First-principles data

cubic AlP, -1.6% biaxial strain in the (111) plane | DFT (PBEsol) | hole mass (harmonic mean over directions) 0.353 m_e | energy relative to the unstrained cell 6.265 meV/atom | mean in-plane stress, positive in tension -3.102 GPa
CuFePt2F12 (P-1) | DFT (PBEsol) | largest spin moment on one atom 3.914 μB
BaY2FeO5 (Immm) | SevenNet-0 (machine-learned potential) | shear modulus (Hill average) 49.58 GPa | Young's modulus (Hill average) 129.2 GPa | Poisson's ratio (Hill average) 0.303 | longitudinal speed of sound in a polycrystal 5.520 km/s | transverse speed of sound in a polycrystal 2.937 km/s | elastic Debye temperature 400.9 K
SnGeO4 (P-421m) | DFT-LDA | calculated smallest direct gap 0.923 eV
GeSi5N8 (I-4), +3% biaxial strain in the (001) plane, other dimensions held | DFT (PBE) | electron effective mass 0.49 electron masses
WMoO6 (Cmm2) | DFT (PBE) | lattice constant a 10.80 Å | lattice constant b 10.83 Å | lattice constant c 3.945 Å | density 5.409 g/cm³ | mean distance to the nearest neighbour 1.784 Å | shortest distance from Mo to its first shell of neighbours 1.736 Å
NbTi4N5 (R-3m) | DFT-LDA (remark: doubtful: it includes the strain energy of another functional's geometry) | formation energy -2.0 eV per atom
MoS2, two-dimensional crystal, +1.6% biaxial strain in its plane | r2SCAN meta-GGA | energy relative to the unstrained cell 7.476 meV/atom | mean in-plane stress, positive in tension 2.661 N/m
Ni4GeSi3 (R3) | r2SCAN meta-GGA | density of states within about 0.2 eV of the Fermi level 0.313 states/eV per atom
RuAsP (Pmn21), -2.25% uniaxial strain along [001] | DFT (PBE) | lattice constant a 2.955 Å | lattice constant b 5.365 Å | lattice constant c 5.947 Å | density 7.292 g/cm³ | mean distance to the nearest neighbour 2.337 Å | shortest distance from Ru to its first shell of neighbours 2.316 Å; vs experiment: unstrained RuAsP (loellingite, Pnnm): density 7.41 g/cm³ (298 K)
WVS2Se2 (P3m1), +2% biaxial strain in the (0001) plane | PBE+D3(BJ) | strain normal to the (0001) plane -0.727 %
InAgTe2 (P-421m), +3% biaxial strain in the (100) plane | MACE-MPA-0 (machine-learned potential) | energy relative to the unstrained cell 6.546 meV/atom | mean in-plane stress, positive in tension 1.133 GPa
MgLa2O4 (I4/mmm) | r2SCAN meta-GGA | lattice constant a 3.888 Å | lattice constant c 12.52 Å | density 6.425 g/cm³ | mean distance to the nearest neighbour 2.132 Å
Ag2CuIn (Pmn21) | DFT (PBEsol) | volume 16 Å³ per atom
MnFe4 (I4/mmm), -1% biaxial strain in the (001) plane | SCAN | magnetic moment 2.7 μB per atom
HfZrTiN3 (P3m1) | SevenNet-l3i5 (machine-learned potential) (remark: without LO-TO splitting) | highest zone-center phonon 551 cm⁻¹
Ni3Fe (Pmmn) | DFT (PBE) | lattice constant a 4.058 Å | lattice constant b 5.026 Å | lattice constant c 4.350 Å | density 8.681 g/cm³ | mean distance to the nearest neighbour 2.488 Å | shortest distance from Ni to its first shell of neighbours 2.485 Å
columbite TiO2, -0.8% uniaxial strain along [001] | DFT (PBE) (remark: without LO-TO splitting) | highest zone-center phonon 786 cm⁻¹; vs experiment: unstrained TiO2 (rutile, P42/mnm): highest zone-centre phonon 826 cm⁻¹ (Raman)
IrCo2 (Immm), +4.5% biaxial strain in the (010) plane | DFT (PBE) | density of states within about 0.4 eV of the Fermi level 1.552 states/eV per atom | largest spin moment on one atom 1.460 μB | energy relative to the unstrained cell 47.32 meV/atom | mean in-plane stress, positive in tension 12.23 GPa
TbCo4Al8 (I4/mmm) | DFT (PBE) | formation energy -0.5 eV per atom
YNbO4 (Cmmm) | PW91 | hole mass (harmonic mean over directions) 2.259 m_e
ZrTaSi4 (Pmma) | DFT-LDA | density of states within about 0.4 eV of the Fermi level 0.391 states/eV per atom
PbZnO2 (P4/nmm), +3% biaxial strain in the (001) plane | PBE0 | calculated smallest direct gap 2.545 eV
HfZr2TiO8 (C2/m) | DFT (PBEsol) | electron effective mass 1.07 electron masses
sinoite (Si2N2O) | DFT (PBE) | bulk modulus 131 GPa
1T-TaSe2, -4.5% biaxial strain in the (0001) plane, other dimensions held | PBE+D3(BJ) | mean distance to the nearest neighbour 2.566 Å | shortest distance from Ta to its first shell of neighbours 2.566 Å | longest distance from Ta to its first shell of neighbours 2.566 Å
3C-SiC (F-43m), at 2 GPa | B3PW91 | calculated band gap 2.8 eV; vs experiment: SiC (3C, F-43m) at ambient pressure: band gap 2.36 eV (300 K)
LiPtCd2 (Fm-3m) | DFT (PBE) (remark: without LO-TO splitting) | highest zone-center phonon 294 cm⁻¹
HfTi3O8 (C2/m), -2% biaxial strain in the (100) plane | DFT (PBE) (remark: doubtful) | electron effective mass 0.88 electron masses
rock-salt CsH (Fm-3m) | r2SCAN meta-GGA | shear modulus (Hill average) 6.66 GPa | Young's modulus (Hill average) 16.32 GPa | elastic constant C11 24.90 GPa | elastic constant C12 2.42 GPa | elastic constant C44 4.62 GPa
MnOsPtGa (R3m), +3% uniaxial strain along [0001] | DFT (PBE) | lattice constant a 4.288 Å | lattice constant c 10.94 Å | density 14.58 g/cm³ | mean distance to the nearest neighbour 2.635 Å | shortest distance from Os to its first shell of neighbours 2.631 Å | longest distance from Os to its first shell of neighbours 2.759 Å
IrRh2Sn (I4/mmm) | DFT (PBE) | density of states within about 0.2 eV of the Fermi level 1.206 states/eV per atom | mean Fermi velocity 2.127 10⁵ m/s